DFT results

Formula; Symmetry; System; experiment; Method; Remark; Result
cubic BiInIr(110); F-43m; 9.1 Å thick film; -; DFT-LDA; -; density of states within about 0.2 eV of the Fermi level 0.558 states/eV per atom
monoclinic Hf2S2Se6TiZr; Cm; -; -; rev-vdW-DF2; -; formation energy -1.39 eV/atom
C11b NbSi2; I4/mmm; (001) surface, 4.1 Å film; NbSi2 (P6222): work function 4.19 eV (298 K); DFT (PBE); -; work function 4.34 eV
SnCa2ZnHf4O12; Immm; -; -; SevenNet-l3i5 (machine-learned potential); -; elastic Debye temperature 466.6 K
PtSeTe; P3m1; As substituting for Se, 1 in 9; -; DFT (PBEsol); doubtful; density of states within about 0.4 eV of the Fermi level 0.312 states/eV per atom
trigonal Cs2F6Nb; P-3m1; V_{Cs}^{0}, relative to the pure elements, supercell of 27 atoms; -; DFT (PBE); -; formation energy 1.09 eV
TiMoN2; P63/mmc; neutral Mo vacancy, 32-atom cell; -; DFT (PBEsol); -; "mean outward shift of the defect site's first shell of neighbours 0.049 Å; largest shift of a host atom 0.167 Å"
tetragonal Cd4SSeTe2; P-42m; -; -; DFT (PBE); -; "hole mass (harmonic mean over directions) 0.130 m_e; shear modulus (Hill average) 13.87 GPa; Young's modulus (Hill average) 37.32 GPa; highest zone-centre vibration of the computed cell 224.2 cm⁻¹; energy of mixing from Cd4Se3S and Cd4Te3S in the P-43m structure 8.015 meV/atom; Poisson's ratio (Hill average) 0.346"
In3Se2S; Cm; sheet, 1 layer; -; PBE+D3(BJ); -; "mean distance to the nearest neighbour 2.604 Å; height between the outermost atoms 5.455 Å; lattice constant a 3.966 Å; lattice constant b 20.57 Å"
Ge (germanium); -; B_{Ge}, 1 of 54 replaced; -; SevenNet-0 (machine-learned potential); -; substitution energy 1.04 eV
monoclinic ordered Ge0.5Si0.5O2; P2_1; -; -; r2SCAN meta-GGA; -; "lattice constant a 4.972 Å; lattice constant b 5.005 Å; lattice constant c 6.967 Å; density 3.155 g/cm³; mean distance to the nearest neighbour 1.659 Å; β of the conventional cell 90.16 °"
SSb6Sc2SeTe10; -; ultrathin sheet; -; DFT (PBEsol); -; formation energy -0.35 eV/atom
trigonal Au3CsO2; P-3m1; Ba_{Cs}, dopant: Ba, 16.7%; -; DFT (PBEsol); -; "lattice constant a 5.846 Å; lattice constant c 4.934 Å; mean distance from the doped site to its 18 nearest neighbours 3.812 Å; change in volume per atom -3.079 %"
monoclinic H6Hf2Ti3Zr; Pm; -; -; DFT (PBE); -; "density 7.254 g/cm³; mean distance to the nearest neighbour 1.918 Å; lattice constant a 5.665 Å; lattice constant b 3.123 Å; lattice constant c 7.761 Å; β of the conventional cell 94.59 °"
tetragonal CdMg2O4Zn; P4mm; -; -; DFT (PBEsol); -; "lattice constant a 3.105 Å; lattice constant c 8.791 Å; density 5.689 g/cm³; mean distance to the nearest neighbour 2.096 Å; shortest distance between two atoms 2.033 Å"
trigonal ordered Mg0.75Cd0.25O; P3m1; -; -; HSE06 hybrid DFT; -; calculated band gap 2.65 eV
monoclinic MoSSe; Pm; -; -; DFT-LDA; doubtful; electron effective mass 0.53 m_e
monoclinic GeHfSi3Ti(100); C2; 6.5 Å thick film; -; DFT (PBEsol); -; "mean distance to the nearest neighbour 2.583 Å; distance between the film's outermost nuclei 4.389 Å; shortest distance between two atoms 2.523 Å"
monoclinic CoNiSi4Zr2; Pm; Hf_{Zr} (next to 2 Ni, 7 Si and 4 Zr), dopant: Hf, 25%; -; DFT (PBEsol); -; density of states within about 0.4 eV of the Fermi level 0.399 states/eV per atom
MnP-type IrSi; Pnma; (001) surface, 12.5 Å film; IrSi (Pnma): work function 5.08 eV (photoemission in UHV); DFT (PBE); -; work function 4.85 eV
monoclinic BiLiO6Ti2; Pm; V_{O}^{0} (next to 2 Ti), supercell of 30 atoms; -; HSE06 hybrid DFT; doubtful; calculated widest gap near the Fermi level 2.282 eV
triclinic AlInN8Sc2Y4; P1; -; -; rev-vdW-DF2; doubtful: it includes the strain energy of another functional's geometry; formation energy -1.55 eV/atom
TiSi (titanium monosilicide); -; film with its surfaces parallel to the (010) planes, ca. 7 Å thick, outermost silicon exchanged for aluminum; -; DFT (PBE); -; "mean distance to the nearest neighbour 2.528 Å; height between the outermost atoms 6.155 Å; distance from a replaced site to the nearest atom of the rest of the film 2.662 Å"
tetragonal HfN3TiZr; I4mm; O_{N} (next to 4 Hf, 1 Ti and 1 Zr), dopant: O, 16.7%; -; DFT-LDA; -; density of states within about 0.4 eV of the Fermi level 0.376 states/eV per atom